| compound | symmetry | theory | cell volume per atom [Å3/atom] | experiment |
|---|---|---|---|---|
| Ba4PuCl10 | I4/m, tetragonal | r2SCAN+rVV10 | 31.1 | - |
| CoPdSb | P4/nmm, tetragonal | r²SCAN | 16.0 | - |
| Zr4AsN3 | P63/mmc, hexagonal | r²SCAN | 13.9 | - |
| ScAlGe | Pnma, orthorhombic | r²SCAN | 17.8 | - |
| Co3Ge2Si | P1, triclinic | r²SCAN | 11.5 | - |
| Eu2NbVO6 | P21/c, monoclinic | r2SCAN+U | 12.4 | - |
| C9H11ClN6O2 | P21, monoclinic | r2SCAN+rVV10 | 9.6 | - |
| K2Ni3F8 | C2/m, monoclinic | r2SCAN+U | 14.8 | - |
| Na2TiO2S | C2/c, monoclinic | r²SCAN | 17.1 | - |
| Y2IrGe | P21/m, monoclinic | r²SCAN | 22.4 | - |
| TlPmSiS4 | P21/m, monoclinic | r2SCAN+rVV10 | 24.6 | - |
| Ho2AlSi2 | Immm, orthorhombic | r²SCAN | 19.9 | volume 19.78 Å³/atom (diffraction) |
| C10H17N7O2 | P-1, triclinic | r2SCAN+rVV10 | 8.7 | - |
| CaGaNpCl6 | P-31c | r2SCAN+U | 31.1 | - |
| PrTbH2Br4 | P-6m2, hexagonal | r2SCAN+rVV10 | 23.3 | - |
| NbMoCo | Fddd, orthorhombic | r²SCAN | 14.6 | - |
| NiBi4 | P4/nbm, tetragonal | r2SCAN+rVV10 | 26.8 | - |
| TlCdBr2Cl | P4/mmm, tetragonal | r2SCAN+rVV10 | 30.2 | - |
| LaCoGe3 | I4mm, tetragonal | r²SCAN | 18.6 | volume 18.67 Å³/atom (diffraction) |
| Au3InAl | P21/m | r²SCAN | 19.0 | - |
| Ti2Ni9Sn | P4/mmm, tetragonal | r²SCAN | 11.8 | - |
| ScTaP | Pnma, orthorhombic | r²SCAN | 16.9 | - |
| GaSnGe2 | I-42d, tetragonal | r²SCAN | 25.8 | - |
| C16H24N2NiO10S2 | P-1, triclinic | r2SCAN+rVV10 | 9.3 | - |